Calculated properties

crystal; symmetry; case; theory; remark; result; experiment
zinc-blende GaP; F-43m; (110) surface, 5.8 Å film; DFT-PBEsol; -; surface energy 0.9 J/m2; surface energy = 1.5 J/m² (single crystal, (110) face, indentation bend fracture)
NiAs-type PtSn(10-10) surface; -; thickness t = 10.7 Å; DFT-r2SCAN; -; "mean distance to the nearest neighbour 2.710 Å; distance between the film's outermost nuclei 9.328 Å; shortest distance between two atoms 2.688 Å"; -
C54 TiSi2; Fddd; (001) surface, 12.8 Å film; DFT-PBE; -; surface energy 1.9 J/m2; -
Li3GaAl2O6; C2/m, no. 12; -; SevenNet-0 (machine-learned potential); -; bulk modulus 126 GPa; -
TaMo3S8; P-6m2, no. 187; N_S (site 4 of 4), 12.5% N doping; rVV10; -; density of states within about 0.4 eV of the Fermi level 0.072 states/eV per atom; -
AlBAsSb(11-20) surface; R3m, no. 160; thickness t = 3.9 Å; DFT-PBE; -; ionization potential 5.2 eV; -
InAl2P3; P3m1; Pb substituting for Al (site 2 of 2), 1 in 8; DFT-PBEsol; doubtful: the moment doesn't fit the electron count, so bands are partly filled on this k-mesh; "net spin moment of the cell 0.555 μB; largest spin moment on one atom 0.069 μB"; -
Y2Sc3N5(110) surface; I4/mmm, no. 139; thickness t = 9.3 Å; PW91; doubtful: it includes the strain energy of another functional's geometry; surface energy 1.0 J/m2; -
SnSiO4; Cmmm; N substituting for O (3-fold site), 1 in 16; mBJ; -; "net spin moment of the cell 1 μB; largest spin moment on one atom 0.633 μB"; -
tetragonal WSi2(110) surface; I4/mmm, no. 139; thickness t = 11.4 Å; vdW-DF-C09; -; density of states within about 0.2 eV of the Fermi level 0.472 states/eV per atom; -
ordered In0.2Ga0.4Al0.4Sb; Imm2, no. 44; -; PBE+D3; doubtful: it includes the strain energy of another functional's geometry; formation energy -0.2 eV/atom; -
Li2GaAlO4; C2/m; -; DFT-PBE; -; calculated smallest direct gap 5.073 eV; -
BiSbSTe2; R3m, no. 160; 2D sheet, 1 ML; HSE03; doubtful; electron affinity 4.8 eV; -
NbW2CN2; P-6m2, no. 187; -; DFT (LDA); -; lowest optical phonon at the zone centre (negative if imaginary) 144.4 cm⁻¹; -
Mg4Cd3O7; C2/m, no. 12; -; DFT-r2SCAN; -; volume 11 Å³/atom; -
ordered Mg2Si0.25Ge0.75; Pm-3m, no. 221; Ca_Mg, 1/16 substitution; SevenNet-0 (machine-learned potential); -; substitution energy -0.4 eV; -
Be3ZnO4; Amm2; -; DFT-PBE; -; electron effective mass 0.45 m_e; -
D022 ZrAl3; -; -; PET-OMAD-S (machine-learned potential); -; formation energy -0.5 eV/atom; ZrAl3 (D023 tetragonal (tI16), I4/mmm): formation enthalpy = -206.4 kJ/mol (298 K, solution calorimetry in liquid Al)
2H β-GaSe; -; 2D sheet, 3-layer-thick film; DFT (LDA); -; electron affinity 4.5 eV; GaSe (phase not stated): electron affinity = 3.35 eV
NiAl(11-20) surface; R-3m, no. 166; thickness t = 9.5 Å; DFT-PBEsol; -; work function 4.4 eV; NiAl (CsCl structure (B2), Pm-3m): work function = 4.81 eV ((110) face, photoemission low-energy cutoff)
ordered Hf0.75Zr0.25N; I4/mmm, no. 139; neutral C_i, 32-site supercell, all Δμ = 0 relative to the elemental phases; DFT-PBE; -; formation energy 4.3 eV; -
Ta3W5; Pmmm, no. 47; -; optB88-vdW; -; volume 17 Å³/atom; -
ordered Hg0.5Zn0.5Se; P63mc, no. 186; -; DFT-PBEsol; -; bulk modulus 56 GPa; -
antifluorite Rb2Te; -; -; r2SCAN+rVV10; -; "calculated widest gap near the Fermi level 2.244 eV; calculated gap between filled and empty levels 2.244 eV"; Rb2Te (phase not stated): band gap = 3.3 eV
Hf3S5Se; R3, no. 146; 2D sheet, 1 ML; HSE06@PBE; -; ionization potential 6.7 eV; -
ordered CuS0.5Se0.5; P3m1, no. 156; -; PET-MAD-S 1.6 (machine-learned potential); -; formation energy -0.2 eV/atom; -
orthorhombic MoGe2(001) surface; -; thickness t = 4.3 Å; DFT-PBEsol; -; surface energy 2.4 J/m2; -
Sc2GeHfO7(010) surface; Cm, no. 8; thickness t = 4.4 Å; HSEsol; -; electron affinity 1.9 eV; -
ordered InP0.4As0.4Sb0.2(100) surface; Imm2, no. 44; thickness t = 4.4 Å; PBE+D3(BJ); -; electron affinity 3.5 eV; -
Cu6SnGe; Pmm2; neutral Sn vacancy, 32-atom cell; DFT-r2SCAN; -; density of states within about 0.4 eV of the Fermi level 0.274 states/eV per atom; -
ordered Ga0.5Al0.5P; Pm, no. 6; -; GFN1-xTB (tight binding); -; volume 22 Å³/atom; -
ordered Ge2.5Si0.5N4; I-4, no. 82; Al_Ge (site 1 of 2), 1/10 substitution; DFT-PBEsol; doubtful: the moment doesn't fit the electron count, so bands are partly filled on this k-mesh; "net spin moment of the cell 0.706 μB; largest spin moment on one atom 0.068 μB"; -